Calculated properties

BaCu2O3 [Cmmm], (111) surface, ending in O over Cu, from the bulk band edges; DFT-r2SCAN; VBM depth below vacuum: 4.29 eV
Mg3Hf2ZrN6 [C2/m], (131) surface, ending in Mg3Hf2ZrN6 over Mg3Hf2ZrN6, from the bulk band edges; DFT-r2SCAN; VBM depth below vacuum: 4.33 eV
Ba₂HfO₆Sn [Fm3̄m], (100) facet, terminated by HfSnO₄ over Ba₂O₂, from the bulk band edges; DFT-r2SCAN; VBM depth below vacuum: 6.05 eV
BaCoF₅ [P2₁2₁2₁], (110) facet, terminated by half a layer of F over F, F, 2 F and BaCoF₂, from the bulk band edges; r2SCAN+U; VBM depth below vacuum: 8.63 eV
GaNiTa [F4̄3m], (100) facet, terminated by TaGa over Ni, from the bulk band edges; DFT-r2SCAN; VBM depth below vacuum: 4.74 eV
Rb2AgCl3 [Pnma], (001) surface, ending in Ag over Cl, from the bulk band edges; r2SCAN+rVV10; VBM depth below vacuum: 6.43 eV
Ba₂LaO₆Sb [R3̄], (011̄2) facet, terminated by 2 O over LaSb, from the bulk band edges; DFT-HSE06; VBM depth below vacuum: 5.90 eV
hulsite (BFe₃O₅), (001) facet, terminated by 2 O over Fe, from the bulk band edges; r2SCAN+U; VBM depth below vacuum: 5.63 eV
Rb2PuO2Cl4 [C2/m], (001) surface, ending in Rb over O, from the bulk band edges; r2SCAN+rVV10; VBM depth below vacuum: 6.36 eV
Mg2VO4 [I41/amd], (001) surface, ending in half a plane of Mg2O4 over V and Mg2O4, from the bulk band edges; DFT-HSE06; VBM depth below vacuum: 5.84 eV
double perovskite IrNaO₆Pr₂, (001) facet, terminated by 2 O over NaIr, from the bulk band edges; DFT-HSE06 (remark: 4f levels left out); VBM depth below vacuum: 5.77 eV
open-framework Si (Si24), (010) facet, terminated by Si over Si, from the bulk band edges; DFT-r2SCAN; VBM depth below vacuum: 4.74 eV [expt.: Si (Fd-3m): ionisation energy 5.17 eV]
monoclinic Cl₃CsSn, (011) facet, terminated by Cl over Cl and 2 Cs, from the bulk band edges; DFT-HSE06; VBM depth below vacuum: 6.16 eV [expt.: Cl3CsSn (Pm-3m): ionisation energy 6.44 eV (film, UPS aligned with DFT DOS)]
CrF₄Mn [P2₁/c], (010) facet, terminated by F over F and MnCr, from the bulk band edges; DFT-HSE06; VBM depth below vacuum: 5.97 eV
C₇H₇NO₅U [P1̄], (001) facet, terminated by 2 H over H, from the bulk band edges; r2SCAN+rVV10; VBM depth below vacuum: 6.00 eV
O₃SiV [C2/c], (110) facet, terminated by O over V, from the bulk band edges; DFT-HSE06; VBM depth below vacuum: 4.84 eV
BaDy₂NiO₅ [Immm], (010) facet, terminated by 2 O over BaDy₂NiO, from the bulk band edges; DFT-HSE06 (remark: 4f levels left out); VBM depth below vacuum: 6.18 eV
C₄CaMg₃O₁₂ [R32], (112̄3) facet, terminated by O over 2 O and C, from the bulk band edges; DFT-r2SCAN; VBM depth below vacuum: 6.85 eV
Sr3Al2O6 [I4/mmm], (001) surface, ending in O over Sr, from the bulk band edges; DFT-HSE06; VBM depth below vacuum: 4.42 eV
Cu2Al2Te3Se [C2], (110) surface, ending in Te over Al, from the bulk band edges; r2SCAN+rVV10; VBM depth below vacuum: 5.18 eV
argyrodite Ag₇PS₆, (111) facet, terminated by 3 S over 6 Ag, 3 Ag, 3 Ag (out of Ag₃S) and 4 S, from the bulk band edges; DFT-HSE06; VBM depth below vacuum: 5.95 eV
In₂Na₃O₁₂P₃ [C2/c], (100) facet, terminated by O over O and Na₃P, from the bulk band edges; DFT-HSE06; VBM depth below vacuum: 8.41 eV
Ho₃PrS₆ [P2₁/m], (301̄) facet, terminated by S over 2 S, from the bulk band edges; DFT-HSE06 (remark: 4f levels left out); VBM depth below vacuum: 6.69 eV
F₆SnSr [Fm3̄m], (110) facet, terminated by 2 F over SrSnF₂, from the bulk band edges; DFT-r2SCAN; VBM depth below vacuum: 10.12 eV